Compound & Symmetry & System & Functional & Remark & Result & measured \\
\hline
MoCu3 & P4/mmm & - & N12-SX & - & calculated energy gap 0.00 eV & - \\
Co4Ti3Fe & Im-3m & - & r2SCAN & - & mean atomic volume 12.8 A^3/atom & - \\
LuCu2 & No. 227 & - & WC & - & calculated energy gap 0.00 eV & LuCu2 (Imma): band gap 0 eV (a metal, no gap) \\
NbAgCo3Ni & No. 160 & - & HSE06 & doubtful: the cells may be in different spin or electronic states, so their differences needn't come from the stated change & density of states N(E) averaged over approximately EF ± 0.2 eV 0.403 states/eV per atom; spin polarization near EF -28.06 %; maximum local spin moment 2.055 μB & - \\
CdZn2S3 & No. 156 & +0.8% (11-20) biaxial strain & PBEsol & - & orientationally averaged effective hole mass (harmonic average) 0.396 mₑ; E_strained − E_unstrained 0.875 meV atom⁻¹; mean in-plane stress σ∥ (positive = tensile) 1.000 GPa & - \\
Ti4C5 & No. 87 & - & PBEsol & - & ΔEf -0.05 eV atom⁻¹ & - \\
Sc3ZnAl3Ge2 & P-62m & - & PBEsol & - & mean atomic volume 17.3 A^3/atom & - \\
Ga2SbTeSe3 & Cm & - & LDA & doubtful: it includes the strain energy of another functional's geometry & excess enthalpy over a mechanical mixture of I4/m Ga2SbSe4 and I4/m Ga2SbTe4 -3.885 meV atom⁻¹ & - \\
K2TlAsF6 & No. 146 & - & HSE06 & - & calculated lowest direct band-gap energy E_dir 5.745 eV & - \\
SrNi2Si2 & No. 139 & -1.2% (001) biaxial strain & HSE06 & without LO-TO splitting & ω_max(Γ) 361 cm⁻¹ & - \\
brookite TiO2 & Pbca & -0.8% uniaxial strain along [001] & PBEsol & - & calculated energy gap 2.34 eV & unstrained TiO2 (brookite, Pbca): band gap 3.1 eV \\
Cs3RbAg2P2 & No. 6 & - & HSE06 & - & ΔEf -0.33 eV atom⁻¹ & - \\